Within MACE-MPA-0 (machine-learned potential), GaAs (+2.25% shear strain between [110] and [001]) (remark: without LO-TO splitting) is found to have a top optical phonon of 249 cm⁻¹. Measurements on unstrained GaAs (F-43m) find a highest zone-centre phonon of 267.5 cm⁻¹ (zone-centre TO phonon).